{"formula": "AuNi2Zn", "sg": "I-4m2", "case": "on the lattice of AuCu2Zn", "xc": "r²SCAN+rVV10", "net moment [μB per atom]": 0.19}
{"formula": "AlTi2NbB", "sg": "No. 123", "xc": "r2SCAN meta-GGA", "volume [Å³ per atom]": 15.7}
{"formula": "Sc3Rh2", "sg": "P-3m1", "xc": "GGA-PBEsol", "bulk modulus [GPa]": 111}
{"formula": "Ga5AlPAs5", "sg": "P3m1", "xc": "r2SCAN meta-GGA", "energy of formation [eV per atom]": -0.48}
{"formula": "ZnPSeS2", "sg": "No. 12", "xc": "PET-OMAD-S+D3(BJ) (machine-learned potential)", "energy of formation [eV per atom]": -0.44}
{"formula": "Zn2HgCdSe4", "sg": "No. 160", "xc": "rev-vdW-DF2", "remark": "doubtful: it includes the strain energy of another functional's geometry", "energy of formation [eV per atom]": -0.49}
{"formula": "Lu4SiGe3S4", "sg": "No. 121", "xc": "r²SCAN+SOC", "energy of formation [eV per atom]": -1.44}
{"formula": "MoZrS2Te2", "sg": "No. 156", "xc": "rev-vdW-DF2", "energy of formation [eV per atom]": -0.84}
{"formula": "Zn6Te5O", "sg": "P31m", "xc": "GGA-PBEsol", "volume [Å³ per atom]": 24.4}
{"formula": "FeCo2Mg4", "sg": "I4/mmm", "xc": "r2SCAN meta-GGA", "remark": "doubtful: it relaxed to a cell whose proportions differ from the given one's by over 8%; without LO-TO splitting", "top optical phonon [cm⁻¹]": 350}
{"formula": "Cu2AuAg2", "sg": "No. 8", "xc": "EAM (force field)", "remark": "doubtful: it relaxed to a cell whose proportions differ from the given one's by over 8%", "shear modulus (Hill average) [GPa]": 33.64, "Young's modulus (Hill average) [GPa]": 93.09, "highest zone-centre vibration of the computed cell [cm⁻¹]": 182.2, "energy of mixing from Au3Cu2 and Ag3Cu2 in the C2/m structure [meV/atom]": 3.856, "Poisson's ratio (Hill average)": 0.384, "longitudinal speed of sound in a polycrystal [km/s]": 3.883}
{"formula": "Zn2Mg3S5", "sg": "No. 12", "xc": "r2SCAN meta-GGA", "remark": "without LO-TO splitting", "top optical phonon [cm⁻¹]": 320}
{"formula": "CuScSi", "sg": "No. 194", "xc": "r2SCAN meta-GGA", "energy of formation [eV per atom]": -0.67}
{"formula": "BAl5N4P2", "sg": "No. 156", "xc": "DFT-LDA", "density of states within about 0.4 eV of the Fermi level [states/eV per atom]": 0.083}
{"formula": "AuAt", "sg": "F-43m", "xc": "GGA-PBEsol", "computed band gap [eV]": 0.00}
{"formula": "PbGe2STe2", "sg": "No. 8", "xc": "GGA-PBEsol", "highest zone-centre vibration of the computed cell [cm⁻¹]": 202.3}
{"formula": "Sn2CuAu2Ni", "sg": "No. 71", "case": "+0.75% strain applied along the [001] axis", "xc": "PET-OMat-S (machine-learned potential)", "volume [Å³ per atom]": 18.3}
{"formula": "AlAgZr2", "sg": "No. 139", "case": "in the Zr2ZnAl lattice", "xc": "r2SCAN meta-GGA", "remark": "doubtful", "resistivity times mean free path, ρλ (along c) [10⁻¹⁶ Ω m²]": 17.29}
{"formula": "SnAu2Sb", "sg": "No. 166", "xc": "HSE06 hybrid DFT", "computed band gap [eV]": 0.00}
{"formula": "W3MoS4O4", "sg": "Pm", "case": "-3% uniaxial strain along [100]", "xc": "BEEF-vdW", "energy relative to the unstrained cell [meV/atom]": 13.30, "uniaxial stress, positive in tension [GPa]": -8.866}
{"formula": "t-HfO2", "case": "biaxially strained by +1.2% in the (100) plane", "xc": "SCAN+rVV10", "energy relative to the unstrained cell [meV/atom]": 2.689, "mean in-plane stress, positive in tension [GPa]": 3.403}
{"formula": "PdRb2H6", "sg": "No. 225", "case": "+1.6% strain applied along the [110] axis", "xc": "GGA-PBEsol", "static permittivity": 5.9}
{"formula": "ZnTi3C", "sg": "No. 194", "xc": "r2SCAN meta-GGA", "density of states within about 0.2 eV of the Fermi level [states/eV per atom]": 0.764}
{"formula": "CuBC4N4", "sg": "No. 215", "xc": "HSE06 hybrid DFT", "volume [Å³ per atom]": 16.1}
{"formula": "Ag2La2Sr2SeS5", "sg": "No. 8", "xc": "GGA-PBEsol", "transverse speed of sound in a polycrystal [km/s]": 2.204, "elastic Debye temperature [K]": 252.1}
{"formula": "Cu3Li", "sg": "No. 221", "case": "applied [110]–[001] shear of +3.6%", "xc": "HSE06 hybrid DFT", "lowest optical phonon at the zone centre (negative if imaginary) [cm⁻¹]": 154.9}
{"formula": "Ga2AlLa3Ca3Si3", "sg": "No. 5", "xc": "r2SCAN meta-GGA", "density [g/cm³]": 4.143, "mean distance to the nearest neighbour [Å]": 2.861, "lattice constant a [Å]": 9.395, "lattice constant b [Å]": 11.22, "lattice constant c [Å]": 6.143, "β of the conventional cell [°]": 102.8}
{"formula": "Mg3CdO4", "sg": "Pmmm", "case": "+1.5% uniaxial strain along [100], other dimensions held", "xc": "r²SCAN+D3(BJ)", "static permittivity": 16.5}
{"formula": "zinc blende AlSb", "case": "-3.6% equibiaxial strain in (001), other strain components zero", "xc": "PET-MAD-S 1.6 (machine-learned potential)", "remark": "without LO-TO splitting", "top optical phonon [cm⁻¹]": 333, "experimental value": "unstrained AlSb (F-43m): highest zone-centre phonon 319 cm⁻¹ (infrared reststrahlen reflectivity)"}
{"formula": "Zn2Mg3SeTe4", "sg": "No. 160", "xc": "r2SCAN meta-GGA", "density [g/cm³]": 4.343, "mean distance to the nearest neighbour [Å]": 2.662, "lattice constant a [Å]": 4.396, "lattice constant c [Å]": 54.35, "mean distance from the Mg site to its 4 nearest neighbours [Å]": 2.740}
{"formula": "GaAl2InO6", "sg": "No. 8", "xc": "GGA-PBEsol", "volume [Å³ per atom]": 10.8}
{"formula": "CoFe2Ir6Zr3", "sg": "No. 12", "xc": "vdW-DF-cx", "remark": "doubtful: it includes the strain energy of another functional's geometry", "energy of formation [eV per atom]": -0.54}